## AgAuTe4 (P2/c, No. 13)
OFR2, Reuss's bound, as under hydrostatic pressure results
bulk modulus: 33 GPa
experiment: bulk modulus = 41.1 GPa (low-pressure monoclinic P2/c, single crystal, 300 K, high-pressure XRD)

## Heusler AlHfPd2 (Fm-3m, No. 225)
r2SCAN+rVV10 results
cohesive energy per atom: 5.66 eV atom⁻¹

## hcp Tc (P6_3/mmc, No. 194)
OFR2 results
P-wave velocity: 6.64 km/s
shear sound velocity: 3.48 km/s
θ_Debye: 479 K
experiment: longitudinal speed of sound = 6220 m/s (hcp, polycrystal, 298 K), transverse speed of sound = 3270 m/s, or 3.27 km/s (hcp, polycrystal, 298 K), Debye temperature = 411 K (A3)

## Mn3O8Ta2 (I4_1/a, No. 88)
revPBE results
heat of formation: -2.07 eV atom⁻¹

## chalcopyrite CuGaS2
revPBE+D3 results
orientation-averaged shear modulus G: 35.1 GPa
polycrystalline Young's modulus E: 92.9 GPa
ν_iso: 0.322
elastic stiffness constant C11: 115 GPa
elastic stiffness constant C12: 72.5 GPa
elastic stiffness constant C13: 73.5 GPa

## Sc5Sn3 (P6_3/mcm, No. 193)
BLYP results
net magnetization: 0.00 μ_B/atom

## AsCr (Pnma, No. 62)
rVV10 results
elastic stiffness constant C33: 137 GPa
elastic stiffness constant C44: 46.2 GPa
elastic stiffness constant C66: 105 GPa

## ISbSe (Pnma, No. 62)
MS2 results
unit-cell edge length a: 8.848 Å
lattice parameter b: 4.119 Å
unit-cell parameter c: 10.808 Å
experiment: a = 8.698, b = 4.127, c = 10.412 Å (diffraction, on the paper's own axes)

## beta-Br8Nb3
DFT (PBE) results
remark: in its own antiferromagnetic order
net magnetization: 0.00 μ_B/atom

## BaO5Y2Zn (Pnma, No. 62)
PBE0 results
calculated band gap Eg: 5.48 eV

## AlCCr2 MAX phase (P6_3/mmc, No. 194)
r2SCAN+D4 results
mean atomic volume: 11.2 A^3/atom

## BFe2O12P3 (P6_3/m, No. 176)
HSEsol results
remark: in its own antiferromagnetic order
net magnetization: 0.00 μ_B/atom

## wolframite-type O4WZn, at the r2SCAN geometry
hybrid DFT (HSE06) results
calculated band gap Eg: 4.39 eV

## Co2FeGa (Fm-3m, No. 225)
PBE+D3 results
net magnetization: 1.25 μ_B/atom
experiment: saturation moment per atom = 1.29 μB

## B2 HoRh
MACE-MPA-0 (a learned potential that was trained on PBE), at its own relaxed structure and not DFT's results
heat of formation: -0.92 eV atom⁻¹
experiment: formation enthalpy = -0.904 eV/atom (298 K, high temperature calorimetry)

## BLi2Pt3 (P4_332, No. 212)
revPBE+D3 results
mean atomic volume: 12.5 A^3/atom
experiment: volume = 12.84 Å³/atom (diffraction)

## hexagonal GaInO3 (P6_3/mmc, No. 194)
vdW-DF3-opt2 results
mean atomic volume: 11.7 A^3/atom
experiment: volume = 11.42 Å³/atom (diffraction)

## L21 GeMnRu2
DFT (PBE) results
unit-cell edge length a: 6.001 Å
experiment: a = 5.985 Å (L21, 298 K)

## InVO4 (Cmcm)
r2SCANh results
calculated minimum vertical gap between the valence and conduction bands: 4.55 eV

## L10 FePt (P4/mmm, No. 123)
vdW-DF3-opt2 results
unit-cell edge length a: 2.734 Å
unit-cell parameter c: 3.648 Å
experiment: a = 2.719, c = 3.722 Å (ordered FePt, small tetragonal cell)

## chalcopyrite AgGaS2 (I-42d)
revPBE+D3 results
remark: of the electrons alone, at long wavelengths
real part of the refractive index: 2.64
optical birefringence: 0.0796
experiment: refractive index = 2.4 (chalcopyrite), size of the birefringence = 0.054 (ne < no)

## diopside (CaMgSi2O6) (C2/c)
revTPSS results
elastic stiffness constant C33: 260 GPa
elastic stiffness constant C44: 76.9 GPa
elastic stiffness constant C66: 72.6 GPa

## Nb (Im-3m, No. 229)
rVV10 results
P-wave velocity: 5.11 km/s
shear sound velocity: 2.05 km/s
θ_Debye: 258 K
experiment: longitudinal speed of sound = 4.92 km/s (polycrystal, 293 K), transverse speed of sound = 2092 m/s (293 K), Debye temperature = 277 K (from elastic constants, T to 0 K)

## CdCr2S4 thiospinel
PBE0 results
remark: of the electrons alone, at long wavelengths
real part of the refractive index: 2.68
optical birefringence: 0.000
experiment: refractive index = 2.97 (spinel, at 1500 nm, 298 K, ellipsometry)